C6H10Br2N2 (P21/c): theory against experiment

Volume
- calculated, r2SCAN+rVV10: 11.31 Å³/atom
- experiment: 11.11 Å³/atom (100 K, diffraction)
- experiment: 11.59 Å³/atom (100 K, diffraction)